Calculated properties

RhIr2Al3 (P4/mmm, tetragonal) by LDA => V/N 13.1 Å^3/atom
magnesium boron nitride (P4/mmm, tetragonal) by LDA => V/N 10.5 Å^3/atom; vs measured: Mg3BN3 (P63/mmc): volume 12.46 Å³/atom (diffraction)
SnTe (R3m) by PBEsol => V/N 31.1 Å^3/atom; vs measured: SnTe (Fm-3m): volume 31.55 Å³/atom (diffraction)
Sc4As3N (Pm-3m) by PET-OMAD-S (machine-learned potential) => V/N 17.9 Å^3/atom
ordered Na0.5Li1.5BeS2 (Cm, monoclinic), at 4 GPa by r2SCAN => V/N 14.6 Å^3/atom
zinc telluride (P6422, hexagonal) by rSCAN => V/N 25.9 Å^3/atom; vs measured: ZnTe (F-43m): volume 28.22 Å³/atom (diffraction)
Rb2Zn2OSe2 (C2/m, monoclinic) by r2SCAN => V/N 24.0 Å^3/atom
SnSiSe3 (P21/c, monoclinic) by rVV10 => V/N 28.1 Å^3/atom
La3LuCu4O4 (I4mm) by SevenNet-l3i5 (machine-learned potential) => V/N 19.7 Å^3/atom
TiSiC2 (R3m, rhombohedral), at 1.5 GPa by r2SCAN-L => V/N 11.6 Å^3/atom
ordered Cs0.5Rb0.5CaAs0.5Sb0.5 (P4mm, tetragonal) by PET-OMAD-S (machine-learned potential) => V/N 37.7 Å^3/atom
Ga2AlN3 (Imm2), +1% biaxial strain in the (001) plane by PBEsol => V/N 11.2 Å^3/atom
Zr3Ge (Pm-3m, cubic) by r2SCAN => V/N 20.4 Å^3/atom
Pt7Ag (Fm-3m, cubic) by EAM (force field) => V/N 15.0 Å^3/atom
ordered Mg0.5Cd0.25Zn0.25Se (Amm2, orthorhombic) by PET-OMAD-S (machine-learned potential) => V/N 25.7 Å^3/atom
Sc2RuFe (P4/mmm) by r2SCAN (remark: doubtful) => V/N 16.7 Å^3/atom
Ga3AlAs2Sb2 (R3m), -1% uniaxial strain along [1-100] by MACE-MPA-0 (machine-learned potential) => V/N 26.7 Å^3/atom
LuNi2Si2 (I4/mmm, tetragonal) by r2SCAN+rVV10 => V/N 14.1 Å^3/atom
La3ZnIn2 (P4/mmm, tetragonal), (001) biaxial strain, ε = +1.5% by PBEsol => V/N 28.2 Å^3/atom
InGa5Sb6 (P3m1, trigonal) by PBEsol => V/N 29.5 Å^3/atom
BeSe2 (Pa-3, cubic) by N12 => V/N 16.8 Å^3/atom
ordered Cs0.4Li0.6I (C2/m, monoclinic), at 8 GPa by PET-MAD-S 1.6 (machine-learned potential) => V/N 28.7 Å^3/atom
W3Te4 (P63/m), -3% uniaxial strain along [1-100] by SOGGA => V/N 22.5 Å^3/atom
VTiRh6 (P4/mmm, tetragonal) by optB86b-vdW => V/N 13.7 Å^3/atom